DFT results

BLYP predicts that KCaAs [P4/nmm] has a calculated lowest direct bandgap of 1.481 eV.

DFT (PBEsol) gives InO₄Ta [Cmmm, #65] a static dielectric constant of 70.

DFT (PBEsol) gives GeInSb [P6₃mc, #186] a compression modulus of 43 GPa.

hybrid DFT (HSE06) predicts that AuCu₄In [F4̄3m, #216] has a heat of formation of 0.0 eV atom⁻¹.

SevenNet-l3i5+D3(BJ) (machine-learned potential) predicts that BCl₂KMgO₃Zn [R3, #146] has a modulus of rigidity (Hill average) of 12.26 GPa, a Young's modulus (Voigt–Reuss–Hill average) of 32.23 GPa, a highest Γ-point phonon frequency of the simulation cell of 1221 cm-1, a formation energy referenced to the R32 phases of KZn₂BO₃Cl₂ and KMg₂BO₃Cl₂ of -0.848 meV/atom, a Poisson's ratio (Hill) of 0.314 and a polycrystalline longitudinal sound velocity of 4.458 km s⁻¹.

PET-MAD-S 1.6 (machine-learned potential) predicts that CdMgO₂ [Pmmn, #59] has a modulus of rigidity (Hill average) of 76.01 GPa, a Young's modulus (Voigt–Reuss–Hill average) of 194.8 GPa, an energy per atom referenced to the R3̄m structure of 10.07 meV/atom, a Poisson's ratio (Hill) of 0.281, a polycrystalline longitudinal sound velocity of 6.332 km s⁻¹ and a speed of sound (shear waves, polycrystal) of 3.494 km s⁻¹.

DFT (PBEsol) gives AuCMnSc₂ [P4/mmm, #123] (at 2 gigapascals) (remark: not the ground state) an average volume per atom of 15 Å³ per atom.

LDA (VWN) gives cubic ReO3 [Pm-3m] (+1.5% uniaxial strain along [111]) a DOS within ~0.2 eV of E_F of 0.220 states/eV per atom and an average electron speed at the Fermi level of 8.687 10⁵ m/s.

WC predicts that MgRh₅ [P6̄2m, #189] has a DOS within ~0.2 eV of E_F of 1.236 states/eV per atom.

DFT (r2SCAN) gives BaMg₂O₈Sb₂ [R3̄, #148] (remark: without LO-TO splitting) a top zone-centre optical mode of 793 cm-1.

DFT (PBEsol) predicts that Cl₆HgNa₂Pb [R3, #146] (uniaxially strained by +1.5% along [11̄00], zero transverse strain) has a lowest q = 0 optical phonon frequency ν_opt (minus sign if imaginary) of 51.27 cm-1, a ⟨ε_∞⟩ of 3.872 and a long-wavelength refractive index n_∞ averaged over polarisation directions of 1.968.

SevenNet-0 (machine-learned potential) predicts that CoPb2 [I4/mcm] (on the lattice of CoSn2) (remark: without LO-TO splitting) has a top zone-centre optical mode of 214 cm-1.

DFT (r2SCAN) predicts that Ba2Sr2Ti2Te3Se5 [P1] has a heat of formation of -1.8 eV atom⁻¹.

hybrid DFT (HSE06) gives SnGe5C2 [Cmm2] (at 8 GPa) (remark: doubtful: the cell's symmetry or starting geometry may have kept it from a lower structure) a DOS within ~0.2 eV of E_F of 0.163 states/eV per atom.

DFT (r2SCAN) gives BrScTe [C2/m, #12] an electron effective mass of 1.15 m0.

DFT (PBEsol) predicts that AsGa₃N₂ [Cmc2₁, #36] has an average volume per atom of 14 Å³ per atom.

MACE-MPA-0 (machine-learned potential) gives Ag3TiAl4 [P4/mmm] a lowest q = 0 optical phonon frequency ν_opt (minus sign if imaginary) of 27.60 cm-1.

TM gives Co2FeSn [P4/mmm] an average volume per atom of 13 Å³ per atom.

rVV10+SOC predicts that AlGa₃P₂Sb₂ [Cmm2, #35] (+1.5% [001] uniaxial strain) has an average volume per atom of 26 Å³ per atom.

hybrid DFT (HSE06) predicts that KO₂Rh [P3̄m1, #164] has a mass density of 5.670 g/cm^3, a mean nearest-neighbor separation of 2.225 angstrom, a cell parameter a of 3.132 angstrom, a c lattice constant of 5.998 angstrom and an O-site bond length averaged over the 3 nearest neighbours of 2.071 angstrom.

DFT (PBEsol) predicts that LaAlSn2 [P-3m1] has an intrinsic resistivity at 300 K of 83 μΩ cm.

DFT (r2SCAN) predicts that CsI₁₂Pb₄Rb₃ [Pm, #6] has a speed of sound (shear waves, polycrystal) of 1.104 km s⁻¹ and a Debye temperature from elastic constants of 103.3 K.

hybrid DFT (HSE06) predicts that cotunnite-type CaH₂ has a calculated E_gap of 4.1 eV.

DFT (r2SCAN) gives Si₇Sn₅ [P3m1, #156] a lowest q = 0 optical phonon frequency ν_opt (minus sign if imaginary) of 32.99 cm-1, a lattice thermal conductivity at room temperature, averaged over x, y and z of 17.06 W/(m·K) and a lattice thermal conductivity perpendicular to the c axis at room temperature of 22.10 W/(m·K).

AM05 predicts that CaGaIn5 [P4/mmm] has an average volume per atom of 25 Å³ per atom.

DFT (r2SCAN) gives GeMgSe₄Zn [I4̄, #82] an average volume per atom of 26 Å³ per atom.

hybrid DFT (HSE06) gives MgHfZn [P4/nmm] a lowest q = 0 optical phonon frequency ν_opt (minus sign if imaginary) of 91.26 cm-1.

hybrid DFT (HSE06) gives Ti2SSe2Te [P3m1] (remark: doubtful: it includes the strain energy of another functional's geometry) a heat of formation of -1.2 eV atom⁻¹.

DFT (PBEsol) gives Hg₂SnTe₄Zn [Pmm2, #25] (remark: without LO-TO splitting) a top zone-centre optical mode of 192 cm-1.

When unstrained Bi2Se3 (R-3m) is measured, the highest zone-centre phonon is 174.5 cm⁻¹ (single crystal, Raman scattering). DFT-LDA gives paraguanajuatite (Bi₂Se₃) (+2.4% [112̄0] uniaxial strain) (remark: without LO-TO splitting) a top zone-centre optical mode of 177 cm-1.

MACE-MPA-0 (machine-learned potential) gives AuCr₂Ir₅ [I4/mmm, #139] an average volume per atom of 14 Å³ per atom.

SevenNet-l3i5 (machine-learned potential) gives CdF₆MgRb₂ [Fm3̄m, #225] (biaxial ε_∥ = +2.25%, (001) plane) an energy relative to the unstrained structure of 5.679 meV/atom and an average in-plane stress (tensile positive) of 2.417 GPa.